{"formula": "zinc hexafluorostannate", "sg": "R-3", "xc": "GGA-PBEsol", "unit-cell parameter a [angstrom]": 5.231, "unit-cell edge length c [angstrom]": 13.88, "crystal density [g/cm3]": 4.512, "mean nearest-neighbour distance [angstrom]": 1.988, "shortest interatomic distance [angstrom]": 1.983, "expt.": "a = 5.216, c = 13.801 Å (powder)"}
{"formula": "(100)-oriented ZnPd7Sb2As2 surface", "sg": "I4/mmm", "case": "8.0-Å-thick slab", "xc": "GGA-PBEsol", "surface energy σ [J/m^2]": 1.0}
{"formula": "BiTlNaRb", "case": "slab model of the (11-20) surface, ~11 Å thick, indexed on the ordered crystal's axes, outermost Na replaced by Li", "xc": "HSE", "electron affinity (EA) [eV]": 2.2}
{"formula": "Ag2ZnBr4", "sg": "P-42m", "xc": "HSE", "conduction-band effective mass [m_0]": 0.31}
{"formula": "Ga3Pt4La2Si", "sg": "P-4m2", "case": "Pt_Ga⁰ (5-fold site), calculated in a cell of 30 atoms", "xc": "r²SCAN", "average outward movement of the atoms coordinating the defect site [angstrom]": 0.089, "maximum host-atom displacement [angstrom]": 0.333}
{"formula": "CoIr2Mo", "sg": "Amm2", "case": "V_Co⁰, 32 atoms per supercell, pure elements as reference", "xc": "r²SCAN", "remark": "doubtful", "defect formation enthalpy ΔH_f [eV]": 2.0}
{"formula": "MoOICl3", "sg": "P1", "xc": "ωB97X", "theoretical band gap [eV]": 5.0}
{"formula": "mitrofanovite Pt3Te4", "case": "Y_Pt (next to 6 Te), 1 out of 21", "xc": "r²SCAN", "remark": "doubtful", "energy of substitution [eV]": -1.2}
{"formula": "Na4C4PN3", "sg": "Fmm2", "xc": "SCAN0", "theoretical band gap [eV]": 5.6}
{"formula": "Ba9Ge4O", "sg": "C2/m", "case": "neutral Ba vacancy (14-fold site), 28-atom cell, from the pure elements", "xc": "r²SCAN", "defect formation enthalpy ΔH_f [eV]": 2.2}
{"formula": "ZrPt5Sb", "sg": "P4/mmm", "case": "Ta substituting for Zr, 1 in 4", "xc": "mBEEF", "remark": "doubtful: it includes the strain energy of another functional's geometry", "energy of substitution [eV]": 1.7}
{"formula": "VMgO3", "sg": "Cmcm", "case": "Ti_V, 1 out of 6", "xc": "BEEF-vdW", "net magnetic moment of the simulation cell (spin only) [Bohr magnetons]": 5, "maximum spin magnetic moment on a single atom [Bohr magnetons]": 0.998}
{"formula": "Li2O", "sg": "P42/mnm", "case": "(001) surface, 18.4 Å film", "xc": "SCAN", "electron affinity (EA) [eV]": 1.5}
{"formula": "K2RbH2F", "sg": "I4/mmm", "xc": "GGA-PBEsol", "remark": "without LO-TO splitting", "highest optical phonon frequency at Γ [1/cm]": 740}
{"formula": "Pb4GeSe5", "sg": "I4", "case": "(110) surface, 13.4 Å film", "xc": "r²SCAN", "electron affinity (EA) [eV]": 3.3}
{"formula": "AuCu4", "sg": "Immm", "xc": "LDA", "theoretical band gap [eV]": 0.0}